We ran DFT (PBEsol) on Co2 Fe3 Ni7 (Pmm2, No. 25) (+3.6% biaxial strain in (001), no Poisson relaxation) and found that its magnetic moment per atom is 1.35 Bohr magnetons per atom.
We ran DFT (PBEsol) on ordered KCl<sub>0.75</sub>Br<sub>0.25</sub> (R-3m, No. 166) (+3% biaxial strain in (0001), no Poisson relaxation) and found that its harmonic average of the effective mass of holes over crystal directions is 2.353 mₑ, its E(ε) − E(0) is 6.461 meV per atom and its mean in-plane stress (negative in compression) is 1.023 GPa.
When Bi1 K1 O2 (R-3m, No. 166) is calculated with HSE06@PBE, the computed direct band gap is 2.886 eV.
We ran DFT (PBE) on Al2 Ni1 Rh1 (P4/mmm, No. 123) and found that its Debye temperature derived from elastic moduli is 475.2 K.
When MoSeTe (R3m) (-1.2% biaxial strain in the (0001) plane) is calculated with DFT-LDA, the atomic volume is 21.7 Å^3/atom.
We ran RPBE on Si2 W1 (P4/mmm, No. 123) and found that its atomic volume is 16.4 Å^3/atom. In the lab, Si2 W1 (I4/mmm) shows a volume of 13.48 Å³/atom (diffraction).
When Ge1 O8 Si1 Sn2 (C2/m, No. 12) is calculated with PET-MAD-S 1.6 (machine-learned potential), the isotropic shear modulus μ (Hill approximation) is 126.4 GPa, the modulus of elasticity (Hill average) is 321.9 GPa, the ν<sub>H</sub> is 0.273, the longitudinal sound speed in the polycrystalline material is 8.030 km s⁻¹, the polycrystalline transverse sound velocity is 4.487 km s⁻¹ and the Debye temperature derived from elastic moduli is 684.1 K.
When Ni1 Pd1 Si2 (Pmn2<sub>1</sub>, No. 31) (-3.6% biaxial strain in (010), no Poisson relaxation) is calculated with PET-OMAD-S (machine-learned potential), the E(ε) − E(0) is 42.82 meV per atom and the mean in-plane stress (negative in compression) is -15.86 GPa.